DFT results

We ran HSE06+D3 on GaAlSe2 in P-6m2, #187 (-2% biaxial strain in the (0001) plane) and found that its computed minimum direct band gap is 2.917 eV, its median photon energy of the optical transitions is 6.165 eV, its strain energy is 7.862 meV/atom and its mean in-plane stress (negative in compression) is -2.551 GPa.
When Sc3Y2Ga2N7 in R3m, #160 (+2.4% biaxial strain in the (0001) plane, other dimensions held) is calculated with HSE06, the computed minimum direct band gap is 2.315 eV.
When InGa5Al2P2As6 in Fmm2 (-4.5% biaxial strain in the (001) plane, other dimensions held) is calculated with AK13, the computed minimum direct band gap is 2.104 eV.
We ran r2SCANh on double perovskite Cs2NaInCl6 and found that its computed minimum direct band gap is 4.535 eV. Experimentally, it has an optical gap of 4.9 eV (powder, UV-vis absorption).
We ran revPBE0 on InGa4N5 in Cm and found that its computed minimum direct band gap is 2.953 eV. Experiment gives InGa4N5 (alloy, P63mc) a band gap of 2.66 eV (film, 45 nm, band-edge photoluminescence peak).
We ran PBEsol on SrTiF6 in R-3m, #166 and found that its computed minimum direct band gap is 4.543 eV.
When FeGeO2 in Cm is calculated with r2SCAN+rVV10, the computed minimum direct band gap is 0.857 eV.
We ran rev-vdW-DF2 on Cu3TaS3Te in R3m, #160 (-1% uniaxial strain along [1-100]) and found that its computed minimum direct band gap is 2.133 eV.
We ran HSE06+D3 on InSiTe3 in P-31m, #162 (+0.5% biaxial strain in the (0001) plane) and found that its computed minimum direct band gap is 1.320 eV, its strain energy is 0.468 meV/atom and its mean in-plane stress (negative in compression) is 0.480 GPa.
We ran HSE06@PBE on Ga4TeSe3 in P6_3mc, #186 (+1.5% uniaxial strain along [1-100]) and found that its computed minimum direct band gap is 0.930 eV.
We ran HSE06 on Ga2Al3N5 in Imm2, #44 (+4.5% shear strain between [001] and [100]) and found that its computed minimum direct band gap is 4.309 eV, its strain energy is 12.30 meV/atom and its shear stress component is 8.132 GPa. As measured, Ga2Al3N5 (alloy, P63mc) has a band gap of 5.0 eV (film, 10 K, band-edge photoluminescence peak).
We ran PBEsol on Cd3Pb2Se5 in Imm2 (on the lattice of Cd3Hg2Se5) and found that its computed minimum direct band gap is 0.976 eV.
When CuTaF6 in P4_2/mcm, #132 (on the lattice of NaTaF6) is calculated with HSE06, the computed minimum direct band gap is 3.905 eV.
When ScGaN2 in P3m1, #156 (at 3 GPa) is calculated with LDA, the computed minimum direct band gap is 2.355 eV.
We ran evGW0@r2SCAN on CaSe2 in C2/c and found that its computed minimum direct band gap is 1.941 eV.
We ran DSH on Pb2CdS3 in I4/mmm (+1.5% biaxial strain in the (110) plane) and found that its computed minimum direct band gap is 1.666 eV.
We ran LDA on ZnO in P3m1, #156 (-1.2% uniaxial strain along [11-20]) and found that its computed minimum direct band gap is 0.854 eV. Experiment gives unstrained ZnO (P63mc) a band gap of 3.37 eV (powder, 10 K, photoluminescence).
When SrPbZn2O2S2 in P3m1, #156 (-2.4% uniaxial strain along [11-20]) is calculated with GLLB-SC, the computed minimum direct band gap is 4.004 eV.
We ran r2SCAN on epsilon-Bi2O3 in Pccn, #56 and found that its computed minimum direct band gap is 2.679 eV. Measurements on Bi2O3 (β, tetragonal, P-421c) find a band gap of 2.58 eV.
We ran M06-2X on RbIF in I4/mmm, #139 and found that its computed minimum direct band gap is 5.305 eV.
We ran HSEsol on HfZrPtS6 in P3m1, #156 and found that its computed minimum direct band gap is 1.971 eV.
We ran r2SCAN on Hg3PbS2Se2 in Cmm2, #35 and found that its computed minimum direct band gap is 0.986 eV.
We ran HISS on CaCuO2 in Cmmm, #65 (+3% biaxial strain in the (010) plane, other dimensions held) (remark: doubtful) and found that its computed minimum direct band gap is 0.440 eV.
When Ca6W2N6O in R-3 (at 3 GPa) is calculated with HSE06, the computed minimum direct band gap is 2.447 eV and the median photon energy of the optical transitions is 6.348 eV.